Simulation summary

We ran r²SCAN-L on CdNbPt2 in P4/mmm and found that its ΔE_f is -0.55 eV per atom.

We ran SevenNet-l3i5 (machine-learned potential) on Cd8Al in I4/mmm and found that its ΔE_f is 0.05 eV per atom.

When WVTe4 in Amm2 is calculated with DFT-LDA, the maximum local spin moment is 0.934 μB.

When ZrTiAu in I4mm is calculated with HISS+SOC, the calculated bandgap is 0.00 eV.

When MgCu2GeTe4 in I-42m (+3% equibiaxial strain in (001)) is calculated with PBEsol+D3(BJ), the E(ε) − E(0) is 8.102 meV atom⁻¹ and the avg. in-plane stress (+ = tension) is 1.565 GPa.

We ran BEEF-vdW on LaPdGaN in P4/nmm and found that its calculated bandgap is 0.00 eV.

When AcRhH6 in R-3m is calculated with DFT (r2SCAN), the ΔE_f is -0.57 eV per atom.

We ran SevenNet-0 (machine-learned potential) on zinc silicon nitride in I-42d (under an applied pressure of 5 GPa) and found that its V/N is 10.3 Å³/atom.

When MgPd3Cu2 in P-3m1 is calculated with hybrid DFT (HSE06), the softest optical mode frequency at q = 0 (negative if unstable) is 96.53 1/cm.

Experiment gives HfIrGe (Pnma) a Debye temperature of 301 K (polycrystal, calorimetric, T^3 term of low-temperature specific heat). When HfIrGe in P-6m2 is calculated with DFT (PBEsol), the resistivity–mean free path product in the basal plane is 14.68 10⁻¹⁶ Ω m², the ρ_0λ along c is 6.288 10⁻¹⁶ Ω m², the ν_H is 0.306, the speed of sound (longitudinal, polycrystalline) is 4.635 km s⁻¹, the polycrystalline transverse sound velocity is 2.451 km s⁻¹ and the θ_D^el is 322.6 K.

Experiment gives unstrained ZnS (β, F-43m) a band gap of 3.66 eV. We ran hybrid DFT (HSE06) on ZnS in R3m (+4.5% biaxial strain in the (0001) plane) and found that its calculated bandgap is 2.84 eV.

When LaZrPt2Ge2 in P-3m1 is calculated with hybrid DFT (HSE06) (remark: without LO-TO splitting), the highest-frequency Γ mode without LO–TO splitting is 222 1/cm.

When BeCdGe2As4 in I-4 (in the BeCdSi2As4 lattice) is calculated with TASK, the calculated bandgap is 1.08 eV.

We ran DFT (PBEsol) on CaCd3Ru2Zn6 in R3m and found that its electronic DOS in a window of about ±0.4 eV centered on the Fermi energy is 0.421 states/eV per atom, its G_H is 40.80 GPa, its E_VRH is 108.2 GPa, its highest Gamma-point phonon wavenumber of the calculated cell is 281.3 1/cm, its excess enthalpy over a mechanical mixture of R-3m Ca2RuZn3 and R-3m Cd2RuZn3 is -22.33 meV atom⁻¹ and its ν_H is 0.327.

We ran hybrid DFT (HSE06) on L12 TiAl3 in Pm-3m (+0.5% biaxial strain in the (001) plane) and found that its softest optical mode frequency at q = 0 (negative if unstable) is 263.5 1/cm.

We ran MACE-MPA-0 (machine-learned potential) on Au5Ag in P4/mmm and found that its V/N is 18.0 Å³/atom.